First-principles data

Calculations on LaCaSe2 in P4/mmm with HSE12 yield a calculated band gap of 0.00 eV.
Calculations on germanium disulfide in I-42d with DFT-HSE06 yield a calculated band gap of 3.84 eV. Measurements on GeS2 (phase not stated) find a band gap of 3.4 eV.
With CAM-B3LYP, we obtain for ordered Na0.5Li0.5TaO3 in R3 (1/1 SL) a calculated band gap of 8.08 eV.
Calculations on ordered Sn0.5Ge0.5S in P21/c (2/2 SL) with DFT-HSE06 yield a calculated band gap of 1.52 eV.
With DFT-HSE06, we obtain for Ta4W2TiAl in P4/mmm (1 + 1 superlattice) a calculated band gap of 0.00 eV.
With DFT-HSE06, we obtain for Zn5CdSe6 in R3 a calculated band gap of 2.24 eV. Experiment gives Zn5CdSe6 (alloy, F-43m) a band gap of 2.43 eV (295 K, free-exciton photoluminescence).
With DFT-HSE06, we obtain for Ir3Nb in P63/mmc a calculated band gap of 0.00 eV.
Calculations on ordered Ag2Si0.5Ge0.5STe2 in Cm (1/1 SL) with SCAN yield a calculated band gap of 0.27 eV.
Calculations on ScRh2NiB in P4/mmm with OFR2 yield a calculated band gap of 0.00 eV.
Calculations on Co6Al5Ge in Cmmm with DFT-PBEsol yield a calculated band gap of 0.00 eV.
Calculations on Cr4BC in P4/mbm (2/2 SL) with HSE12 yield a calculated band gap of 0.00 eV.
Calculations on VNbC2 in Pmmn (2/2 SL) with HISS yield a calculated band gap of 0.00 eV.
Calculations on Pt3Pd3Ti2 in R-3m (1/1 SL) with DFT-PBEsol yield a calculated band gap of 0.00 eV.
Calculations on PbSnTh2S6 in P-1 (2/2 SL) with DFT-HSE06 yield a calculated band gap of 1.76 eV.
Calculations on Cu2LaCaGe4 in Amm2 with DFT-HSE06 yield a calculated band gap of 0.00 eV.
With DFT-HSE06, we obtain for Ni3Sn in P63/mmc a calculated band gap of 0.00 eV. Experimentally, it has a band gap of 0 eV (metallic, no gap).
Calculations on a sheet of ZnPbSe2 (two monolayers in the same orientation, selenium above selenium) with mBEEF yield a calculated band gap of 0.00 eV.
Calculations on CuIn in P63/mmc with DFT-r2SCAN yield a calculated band gap of 0.00 eV.
With BLYP, we obtain for AgNi2RhMg4 in R-3m a calculated band gap of 0.00 eV.
Calculations on NbMoCN in P-3m1 (2 + 2 superlattice) with DFT-HSE06 yield a calculated band gap of 0.00 eV.
Calculations on MnRb2Br2Cl2 in I4/mmm (1/1 SL) with DFT-HSE06 (remark: not the ground state) yield a calculated band gap of 3.98 eV.
Calculations on SrAlBi2 in P4/mmm with DFT-HSE06 yield a calculated band gap of 0.00 eV.
Calculations on ordered Zr0.5Ti0.5Mn2 in F-43m with DFT-PBEsol yield a calculated band gap of 0.00 eV.
Calculations on post-perovskite MgGeO3 in Cmcm with DFT-HSE06 yield a calculated band gap of 4.71 eV. In experiments on MgGeO3 (Pbca), the optical gap is 5.68 eV (polycrystal, 295 K, diffuse reflectance).